First-principles data

InN (F-43m), Nb substituting for In, 1 in 16
functional: LAK
calculated widest gap near the Fermi level: 0.505 eV
calculated gap between filled and empty levels: 0.000 eV
experiment: undoped InN (zincblende, F-43m): band gap 0.61 eV (direct)

tetragonal In3GaP4 (P-4m2), B_Ga, 1 out of 4
functional: B3PW91
calculated widest gap near the Fermi level: 1.754 eV
calculated gap between filled and empty levels: 1.754 eV
experiment: In0.75Ga0.25P (P63mc): band gap 1.6 eV (nanostructure, 10 K, photoluminescence assigned to band-to-band emission)

monoclinic CsBiO2 (C2/c), neutral V_Bi, 32 atoms per supercell
functional: HISS
calculated widest gap near the Fermi level: 1.917 eV
calculated gap between filled and empty levels: 1.917 eV
net spin moment of the cell: 1 μB
largest spin moment on one atom: 0.356 μB

tetragonal CsMgTlF4 (I4mm), neutral Tl_Cs, 35 atoms per supercell
functional: DFT-PBEsol
calculated widest gap near the Fermi level: 4.109 eV
calculated gap between filled and empty levels: 4.109 eV

monoclinic Sb4O5Br2 (P21/c), Pb_Sb (4-fold site), x_Pb = 12.5%
functional: DFT (r2SCAN)
calculated widest gap near the Fermi level: 2.720 eV
calculated gap between filled and empty levels: 0.000 eV
experiment: undoped Sb4O5Br2 (P21/c): band gap 3.4 eV (powder, UV-vis absorption edge)

monoclinic Zn6S2SeTe3 (Cm), neutral V_Te (site 3 of 3), 36 atoms per supercell
functional: DFT (LDA)
calculated widest gap near the Fermi level: 0.911 eV
calculated gap between filled and empty levels: 0.911 eV

monoclinic GeSi2 (P2/m), B_Si (next to 4 Si), x_B = 6.25%
functional: hybrid DFT (HSE06)
calculated widest gap near the Fermi level: 0.863 eV
calculated gap between filled and empty levels: 0.000 eV

chalcopyrite AgAlS2 (I-42d), Ni_Al, 1 out of 10
functional: hybrid DFT (HSE06)
calculated widest gap near the Fermi level: 1.516 eV
calculated gap between filled and empty levels: 1.306 eV
net spin moment of the cell: 3 μB
largest spin moment on one atom: 1.683 μB
experiment: AgAlS2 (I-42d): band gap 3.19 eV (the energy of the direct band-edge exciton, at 300 K, by thermoreflectance spectroscopy, on a single crystal)

monoclinic La2Ti2SiO9 (C2/m), In_Ti (site 1 of 2), 1 out of 4
functional: DFT (r2SCAN)
remark: doubtful
calculated widest gap near the Fermi level: 3.420 eV

triclinic PbBi3Fe3TiO12 (P1)
functional: mBEEF
remark: not the ground state
calculated widest gap near the Fermi level: 1.228 eV
calculated gap between filled and empty levels: 1.228 eV

monoclinic Cs2ZrCl4Br2 (C2/m), neutral V_Cs, 36 atoms per supercell
functional: optB88-vdW
calculated widest gap near the Fermi level: 3.157 eV
calculated gap between filled and empty levels: 0.000 eV

tetragonal Nb4Rh5As5 (I-4)
functional: hybrid DFT (HSE06)
calculated widest gap near the Fermi level: 1.469 eV
calculated gap between filled and empty levels: 1.469 eV